[r2SCAN] Ga2Al4N3P3 in Cm, -2% biaxial strain in the (100) plane: V/N = 14.7 A^3/atom
[PET-OMat-S (machine-learned potential)] CoTiN2 in P3m1: V/N = 9.9 A^3/atom
[PET-OMat-S (machine-learned potential)] NbMo2Si3C6 in P3m1: V/N = 11.9 A^3/atom
[PET-MAD-S 1.6 (machine-learned potential)] wolframite-type MgMoO4: V/N = 10.9 A^3/atom; vs experiment: MgMoO4 (C2/m): volume 13.23 Å³/atom (293 K, diffraction)
[r2SCAN] NiAg4Al5 in P3m1: V/N = 15.6 A^3/atom
[LDA] FeRh2Ga3 in P4/mmm: V/N = 12.5 A^3/atom
[MACE-MPA-0 (machine-learned potential)] NiVO4 in C2/m, -1.5% uniaxial strain along [010]: V/N = 11.7 A^3/atom
[r2SCAN] Ti2MoAl in P4/mmm: V/N = 16.1 A^3/atom
[HSE06] ordered Zr0.75Ti0.25Se2 in Cmmm, uniaxial strain ∥ [010]: -1.5%: V/N = 25.3 A^3/atom
[PET-OMat-S (machine-learned potential)] BaCoF6 in R-3m: V/N = 14.3 A^3/atom
[SevenNet-l3i5 (machine-learned potential)] Hf2VSn in P4/mmm (remark: doubtful: it relaxed to a cell whose proportions differ from the given one's by over 8%): V/N = 19.3 A^3/atom
[r2SCAN] CdHgSeTe in Pmm2: V/N = 32.3 A^3/atom
[r2SCAN] PdTaF6 in Fm-3m, at 6 GPa: V/N = 17.7 A^3/atom
[r2SCAN+rVV10] HfIrNi in Cmcm: V/N = 15.4 A^3/atom
[r2SCAN] Au2SnS2Se in Cmc21: V/N = 27.3 A^3/atom
[r2SCAN] CdSn4S2Te3 in I4/mmm: V/N = 28.9 A^3/atom